Computed values

When Sc3InN (Pm-3m) is measured, the volume is 17.60 Å³/atom (diffraction). MACE-MPA-0 (machine-learned potential) predicts that inverse perovskite Sc3InN has an atomic volume of 17.9 Å^3/atom.
PBEsol gives silica (space group No. 180) (-1.5% (10-10) biaxial strain) a strain-induced change in total energy of 4.325 meV/atom and an average in-plane normal stress (+ tensile, − compressive) of -3.113 GPa.
PBEsol gives ordered Ga0.5Al0.5N (space group No. 6) (-0.75% (100) biaxial strain) a strain-induced change in total energy of 1.871 meV/atom and an average in-plane normal stress (+ tensile, − compressive) of -4.431 GPa.
PET-OMat-S (machine-learned potential) predicts that PbGe7 (space group No. 156) has a bulk modulus B_0 of 48 GPa.